First-principles data

crystal	space group	system	theory	remark	result	experiment
Al1 Ga1 In2 Se6	#187	-	PBEsol+D3	doubtful	C44 31.04 GPa; Poisson's ratio ν<sub>H</sub> in the Hill approximation 0.367; aggregate compressional wave velocity V<sub>P</sub> 4.146 km s⁻¹; v<sub>t</sub> (polycrystal) 1.899 km s⁻¹; Debye temperature Θ<sub>D</sub> from the average sound velocity 219.6 K	-
S7 Se1 Sn3 V1	#156	biaxially strained by +1% in the (0001) plane	rev-vdW-DF2	-	magnetic moment 0.08 μB/atom	-
CdCr<sub>2</sub>S<sub>4</sub> thiospinel	-	biaxially strained by +1% in the (001) plane	PBE	without LO-TO splitting	highest Γ-point phonon frequency 363 cm⁻¹	unstrained CdCr2S4 (cubic spinel, Fd-3m): highest zone-centre phonon = 396 cm⁻¹ (single crystal, Raman scattering)
Fe5 Ni1 O8	#166	biaxially strained by +1% in the (0001) plane	PBE	not the ground state	perpendicular strain ε<sub>⊥</sub> along the (0001) normal -0.830 %	-
Si2 Sr1	#139	-	PBE	without LO-TO splitting	highest Γ-point phonon frequency 477 cm⁻¹	-
scheelite-type YVO<sub>4</sub>	-	-	PBEsol	without LO-TO splitting	highest Γ-point phonon frequency 831 cm⁻¹	highest zone-centre phonon = 829 cm⁻¹ (Raman)
B1 In1 P1 Sb1	#156	-	PET-MAD-S 1.6 (machine-learned potential)	-	C44 27.91 GPa; Poisson's ratio ν<sub>H</sub> in the Hill approximation 0.268; theoretical Vickers hardness (H<sub>v</sub>, empirical model) 6.356 GPa; aggregate compressional wave velocity V<sub>P</sub> 4.998 km s⁻¹; v<sub>t</sub> (polycrystal) 2.814 km s⁻¹; Debye temperature Θ<sub>D</sub> from the average sound velocity 334.0 K	-
ringwoodite (Mg<sub>2</sub>SiO<sub>4</sub>)	-	-	HSE06+D3(BJ)	-	calculated smallest valence-to-conduction band gap at the same k-point 6.624 eV	Mg2SiO4 (forsterite, Pnma): band gap = 8.8 eV
Bi1 Pd1	#194	-	PET-OMat-S (machine-learned potential)	-	cell volume per atom 23.3 Å³/atom	volume = 22.04 Å³/atom (diffraction)
S1 Se1 Sn1	#12	+1% strain along [010], no Poisson relaxation	r²SCAN+rVV10	-	conduction-band effective mass 0.35 m_e	-
B2Nb2SO7	Cm	-1% biaxial strain in the (010) plane	PBE	-	calculated smallest valence-to-conduction band gap at the same k-point 1.190 eV	-
FeCoPd	Imm2	-	PET-OMat-S (machine-learned potential)	-	bulk elastic modulus 104 GPa	-
Pb1 Te3 Tl4	#140	-	PET-OMAD-S (machine-learned potential)	-	ΔH<sub>f</sub> -0.29 eV atom⁻¹	-
Ga1 Pb1 Pt6	#123	+1.5% biaxial strain parallel to (100), zero out-of-plane strain	WC	-	calculated band gap 0.00 eV	-
Gd1 Ge2 Ru2	#139	biaxially strained by +1% in the (001) plane	PBEsol	-	density of electronic states g(E) within roughly 0.2 eV on either side of the Fermi level 0.550 states/eV per atom; spin polarization around the Fermi energy -8.05 %; highest spin moment of any atom 6.802 μB; strain energy 2.175 meV/atom; mean biaxial stress (tension positive) 2.208 GPa	-
Ag2Cu2Al	I4mm	-	PBEsol	-	density of electronic states g(E) within roughly 0.2 eV on either side of the Fermi level 0.260 states/eV per atom	-
Be1 Cu1 P1	#129	-	PBE	-	calculated density 4.708 g/cc; average distance from each atom to its closest neighbor 2.243 Å; unit-cell parameter a 3.542 Å; unit-cell edge length c 5.822 Å; average distance from the Cu site to its 9 nearest neighbors 2.683 Å	-
Al1 B1 N1 P1	#156	-3% biaxial strain parallel to (0001), zero out-of-plane strain	PBEsol	-	hole effective mass (harmonic mean over directions) 0.389 m_e; strain energy 31.41 meV/atom; mean biaxial stress (tension positive) -15.55 GPa	-
beta-FeB	-	+2.4% biaxial strain parallel to (100), zero out-of-plane strain	PBE	doubtful	strain energy 18.34 meV/atom	-
InGaAlP3	P3m1	-	PBEsol	-	cell volume per atom 21.9 Å³/atom	-
perovskite-type YRh<sub>3</sub>B	#221	biaxially strained by +1.5% in the (110) plane	PBEsol	-	calculated band gap 0.00 eV	unstrained YRh3B (Pm-3m): band gap = 0 eV (a metal, no gap)
C2 Si1 Zr1	#186	-	PBE	without LO-TO splitting	highest Γ-point phonon frequency 807 cm⁻¹	-
S4 Sn1 V1	#156	-	PBE+D3(BJ)	-	ΔH<sub>f</sub> -0.67 eV atom⁻¹	-
Al1 O6 Sc1 Y2	#187	under 9 GPa pressure	PBEsol0	-	calculated smallest valence-to-conduction band gap at the same k-point 5.633 eV	-
Ge5 Si1	#156	under 1 GPa pressure	r²SCAN+SOC	-	calculated smallest valence-to-conduction band gap at the same k-point 0.672 eV	-
Al1 Ga1 N2	#156	keeping the InAlN<sub>2</sub> lattice	GW (G0W0@PBE)	-	calculated band gap 2.51 eV	-
As2 Ga2 Sr1	#14	-	PBE+D3(BJ)	-	calculated band gap 1.01 eV	-
C2 Hf1 Zr1	#8	-	PET-OMAD-S (machine-learned potential)	-	ΔH<sub>f</sub> -0.97 eV atom⁻¹	-
Ca3PSb	Pmm2	-2.25% biaxial strain in the (010) plane, other dimensions held	PET-MAD-S 1.6 (machine-learned potential)	without LO-TO splitting	highest Γ-point phonon frequency 295 cm⁻¹	-
Br1 Cl3 K4	#166	-	PBEsol	without LO-TO splitting	highest Γ-point phonon frequency 188 cm⁻¹	-
SrIn2As2	P63/mmc	-	r2SCAN	doubtful: the gap is so narrow that the bands may be crossed or inverted	calculated smallest valence-to-conduction band gap at the same k-point 0.055 eV	-
B3 N2 P1	#8	-	MACE-MPA-0+D3(BJ) (machine-learned potential)	doubtful: it relaxed to a cell whose proportions differ from the given one's by over 8%	Debye temperature Θ<sub>D</sub> from the average sound velocity 1035 K	-